tetragonal SrMg2Al2 (I4/mmm) | HSE06 | average volume per atom: 26 Å³/atom
CdZn5O6 (Pmm2) | PBEsol | average volume per atom: 12 Å³/atom
rutile tin(IV) oxide, -2% uniaxial strain parallel to [001] | r2SCAN | average volume per atom: 12 Å³/atom; vs measured: unstrained SnO2 (P42/mnm): volume = 11.92 Å³/atom (diffraction)
trigonal Sn2TiS3Se3 (P3m1) | LDA | average volume per atom: 22 Å³/atom
rhombohedral RbCrS2 (R3m), under biaxial strain of +1% in the (10-10) plane | PBEsol0 | average volume per atom: 21 Å³/atom
Y3NbO7 (Cmcm) | B3LYP | average volume per atom: 13 Å³/atom
β1-Cu3Al (Fm-3m) | PBEsol | average volume per atom: 12 Å³/atom
K4SiGeP4 (I222), -2% uniaxial strain along [001] | r2SCAN | average volume per atom: 27 Å³/atom
tetragonal La2RhZnC (P4/mmm) | vdW-DF2 | average volume per atom: 24 Å³/atom
monoclinic In5N2PAs2 (Cm) | PET-OMat-S (machine-learned potential) | average volume per atom: 23 Å³/atom
monoclinic LaGa2AlSb4 (C2/m) | PBEsol | average volume per atom: 25 Å³/atom
rhombohedral Ti2NAs (R3m) | vdW-DF3-opt1 | average volume per atom: 13 Å³/atom